Calculated properties

Compound, Space group, System, Theory, Remark, Result, measured
YAgS2 (yttrium silver sulfide), "C2/m, monoclinic", -, PET-OMAD-S (machine-learned potential), -, incompressibility 54 GPa, -
CaCuP, Amm2, -, DFT-HSE06, -, theoretical band gap 0.00 eV, "CaCuP (hexagonal, planar Cu-P sheets, P63/mmc): band gap 0.9 eV (film, optical transmission and reflection)"
Co-Pt compound CoPt7, "Fm-3m, cubic", +2% biaxial strain in the (001) plane, DFT-HSE06, doubtful, density of states N(E) averaged over approximately EF ± 0.2 eV 0.519 states/eV per atom; strain energy per atom 9.739 meV per atom; avg. in-plane stress (+ = tension) 5.097 GPa, -
Nb2CoNi2Si4 (niobium cobalt nickel silicide), "P3m1, trigonal", -, MGGAC, -, density of states N(E) averaged over approximately EF ± 0.2 eV 0.529 states/eV per atom, -
ZrPd3Ge4 (zirconium palladium germanide), "Pm, monoclinic", -, MACE-MPA-0 (machine-learned potential), doubtful: it relaxed to a cell whose proportions differ from the given one's by over 8%, average volume per atom 17.6 Å^3/atom, -
Mn3HgSe3Te, "P3m1, trigonal", -, WC, not the ground state; doubtful: it includes the strain energy of another functional's geometry, enthalpy of formation -0.10 eV/atom, -
Hf-Zr-Rh compound HfZr2Rh3, "Immm, orthorhombic", -0.5% biaxial strain in the (001) plane, DFT-r2SCAN, -, average volume per atom 17.8 Å^3/atom, -
V-W compound VW, "R-3m, rhombohedral", -, DFT-r2SCAN, -, average volume per atom 15.0 Å^3/atom, -